First-principles data

Formula & Space group & System & measured & Method & Remark & Volume [Å³ per atom] \\
\hline
tetragonal Pb2ScTaO6 & P4/mmm, no. 123 & at 4 GPa & - & SevenNet-0 (machine-learned potential) & - & 13.5 \\
zinc blende InP & F-43m, no. 216 & -1% biaxial strain in the (001) plane & unstrained InP (F-43m): volume = 25.41 Å³/atom (diffraction) & DFT-PBEsol & - & 25.0 \\
LiNbO3-type MgSiO3 & - & -1.6% uniaxial strain along [1-100] & unstrained MgSiO3 (Pbca): volume = 10.40 Å³/atom (diffraction) & MACE-MPA-0 (machine-learned potential) & - & 8.6 \\
spinel Co3O4 & - & -1.5% biaxial strain in the (001) plane & unstrained Co3O4 (Fd-3m): volume = 9.43 Å³/atom (301 K, diffraction) & PET-OMat-S (machine-learned potential) & - & 9.5 \\
ScBiO2Te & I4mm & -3% biaxial strain in the (110) plane & - & DFT-PBE & - & 18.0 \\
CuAu-ordered In0.5Ga0.5Sb & - & - & - & DFT-PBE & - & 33.1 \\
orthorhombic Au3Cu4 & Imm2, no. 44 & - & - & DFT-PBEsol & - & 13.8 \\
monoclinic TiTaAl2 & P2/m, no. 10 & - & - & DFT (LDA) & - & 16.1 \\
Hf3Co3Ge2Si & P-62m & - & - & PET-OMat-S (machine-learned potential) & - & 14.9 \\
NbMoS2Se2 & P-6m2 & +1.5% biaxial strain in the (0001) plane & - & GFN1-xTB (tight binding) & doubtful: it relaxed to a cell whose proportions differ from the given one's by over 8% & 18.1 \\
monoclinic ordered Al0.5In0.5N & Pm, no. 6 & Pm order with 44% unlike pairs & - & DFT-PBEsol & - & 10.4 \\
CsCl-type LiAg & Pm-3m & - & volume = 15.90 Å³/atom (diffraction) & r2SCAN+rVV10 & - & 15.3 \\
monoclinic ordered Hf0.5Zr0.5O2 & P2/c, no. 13 & - & - & DFT-PBEsol & - & 14.0 \\
rhombohedral ScAlO3 & R32, no. 155 & -1.2% uniaxial strain along [0001] & unstrained ScAlO3 (Pnma): volume = 9.30 Å³/atom (293 K, diffraction) & rigid-ion Morse (force field) & - & 10.0 \\
monoclinic Cu2CrNb2O8 & C2/c, no. 15 & - & - & PBE+U & - & 11.4 \\
L10 MnNi & - & at 3 GPa & MnNi (P4/mmm) at ambient pressure: volume = 11.89 Å³/atom (diffraction) & DFT-PBE & doubtful: the run may have ended in a false, metastable or unconverged electronic or spin state & 11.4 \\
La3Ni8B6 & Fmmm & - & - & DFT-PBE & - & 12.3 \\
Er8CoGa3 & P63mc & - & - & DFT-PBE & - & 24.4 \\
cubic Ru & Fm-3m, no. 225 & - & Ru (P63/mmc): volume = 13.57 Å³/atom (diffraction) & DFT-r2SCAN & - & 13.6 \\
rock salt HoAs & - & -3% biaxial strain in the (110) plane & unstrained HoAs (Fm-3m): volume = 24.02 Å³/atom (diffraction) & DFT-PBEsol & not the ground state & 22.5 \\
orthorhombic HgCdSSe & Pmm2, no. 25 & - & - & DFT (LDA) & - & 25.8 \\
orthorhombic InBi & Pmmn, no. 59 & -3% biaxial strain in the (001) plane & unstrained InBi (P4/nmm): volume = 29.88 Å³/atom (diffraction) & DFT-PBEsol & - & 28.5 \\
FeNbO4 & Cmmm & spins alternating (001) planes & FeNbO4 (P2/c): volume = 10.82 Å³/atom (diffraction) & DFT (LDA) & - & 10.6 \\
rhombohedral Sn3GeTe3Se & R3m, no. 160 & -3% biaxial strain in the (0001) plane & - & DFT-r2SCAN & - & 31.1 \\
cubic MgCu4Sn & F-43m, no. 216 & +0.75% uniaxial strain along [110] & - & PET-OMAD-S (machine-learned potential) & - & 14.1 \\
rhombohedral ordered HgS0.5Se0.5 & R3m, no. 160 & - & - & Stillinger-Weber (force field) & - & 26.6 \\
ThCr2Si2-type KNi2Se2 & - & - & volume = 20.49 Å³/atom (300 K, diffraction) & DFT-r2SCAN & - & 20.0 \\
Ti4Al2CO & P-3m1 & - & - & DFT-PBEsol & - & 13.2 \\
SrPbZr2O6 & P4/mmm & - & - & PW91 & - & 14.6 \\
hexagonal Pd2Si & P63/mmc, no. 194 & at 6 GPa & Pd2Si (P-62m) at ambient pressure: volume = 13.94 Å³/atom (diffraction) & AM05 & - & 13.4 \\
hexagonal CuZn4As3 & P-6m2, no. 187 & - & - & DFT-PBE & - & 18.1 \\
IrNiGe & P63/mmc & - & - & DFT-PBEsol & - & 12.7 \\